| Compound | Symmetry | System | Method | Remark | Enthalpy of formation [eV atom⁻¹] | measured |
|---|---|---|---|---|---|---|
| TiVC2 | R-3m | - | r2SCAN meta-GGA | doubtful: it includes the strain energy of another functional's geometry | -0.8 | - |
| ordered NbBr2.5Cl1.5 | Cm, No. 8 | - | r2SCAN+D3(BJ)-ATM | - | -1.4 | - |
| MgSnSiO5 | Amm2, No. 38 | - | SevenNet-0 (machine-learned potential) | - | -2.2 | - |
| CrB-type strontium monosilicide | - | - | GGA-PBE | - | -0.5 | formation enthalpy = -103.4 kJ/mol (powder, 298 K, Knudsen effusion mass spectrometry and weight loss) |
| Na2CuTiS4 | P-6m2 | - | r2SCAN meta-GGA | - | -0.9 | - |
| AuReO4 | I4_1/a, No. 88 | - | MACE-MPA-0 (machine-learned potential) | - | -1.1 | - |
| Cs2LiGaH4F2 | C2/m, No. 12 | - | PET-MAD-S 1.6 (machine-learned potential) | - | -1.2 | - |
| WP (tungsten phosphide) | P-6m2, No. 187 | - | GGA-PBE | doubtful: it includes the strain energy of another functional's geometry | -0.4 | - |
| In6P5As | Cm, No. 8 | - | GGA-PBEsol | - | -0.2 | - |
| PtPdTe2Se2 | Pm, No. 6 | atomically thin sheet, 1 layer | vdW-DF-cx | doubtful: it includes the strain energy of another functional's geometry | -0.2 | - |
| Ga4P2NAs | Ima2 | - | GGA-PBE | doubtful: it includes the strain energy of another functional's geometry | -0.3 | - |
| LaPt5 | P6/mmm | - | SevenNet-l3i5 (machine-learned potential) | - | -0.8 | - |
| NaAg3Sb4Se7S | R3m, No. 160 | - | PW91 | doubtful: it includes the strain energy of another functional's geometry | -0.3 | - |
| VW2Si3Ge3 | Cm | - | r2SCAN meta-GGA | - | -0.1 | - |
| ScGa3O6 | R3, No. 146 | - | AM05 | - | -2.3 | - |
| Ca6Ge2SO | C2/m | - | MACE-MPA-0 (machine-learned potential) | - | -1.3 | - |
| TaNbS2Se2 | C2/m | - | PET-OMat-S (machine-learned potential) | doubtful: it includes the strain energy of another functional's geometry | -0.9 | - |
| ordered Sb2Se1.5Te1.5 | C2/m, No. 12 | - | GGA-PBE | - | -0.2 | - |
| ordered Sn0.25Ge0.25Si0.5O2 | Pm, No. 6 | - | RPBE | doubtful: it includes the strain energy of another functional's geometry | -1.8 | - |
| HfTaSe4 | C2/m, No. 12 | atomically thin sheet, 1 layer | PET-MAD-S 1.6 (machine-learned potential) | doubtful: it includes the strain energy of another functional's geometry | -1.2 | - |
| WVS4 | P-6m2, No. 187 | - | GGA-PBEsol | doubtful: it includes the strain energy of another functional's geometry | -1.0 | - |
| ordered K0.5Na1.5BaSnO4 | P1, No. 1 | - | GGA-PBEsol | - | -1.9 | - |
| Nb2AsP | Imm2 | - | DFT-LDA | doubtful: it includes the strain energy of another functional's geometry | -0.9 | - |
| Ti2Ni2GePt | Pmn2_1, No. 31 | - | SevenNet-l3i5 (machine-learned potential) | doubtful: it relaxed to a cell whose proportions differ from the given one's by over 8% | -0.6 | - |
| ordered Sc0.5In0.5N | R-3m, No. 166 | - | GGA-PBE | - | -0.8 | - |
| Cu4Zr3Pd | Im-3m | - | GGA-PBEsol | - | -0.1 | - |
| BiSbI6 | R3, No. 146 | - | PET-MAD-S 1.6+D3(BJ) (machine-learned potential) | - | -0.7 | - |
| ordered BaZr0.5Hf0.25Ti0.25O3 | I4mm, No. 107 | - | GGA-PBEsol | - | -3.4 | - |
| ordered Ge0.5Si0.5O2 | Pmn2_1, No. 31 | - | DFT-LDA | - | -2.6 | - |
| RbZnCl3 | P6_3/mmc, No. 194 | - | optB88-vdW | - | -1.9 | - |
| ordered Mg0.5Zn0.5O | Pmc2_1, No. 26 | - | GGA-PBE | - | -2.1 | - |
| Ni3Ti-type HfPd3 | - | - | PET-OMAD-S (machine-learned potential) | - | -0.9 | formation enthalpy = -354 kJ/mol (powder, direct synthesis calorimetry) |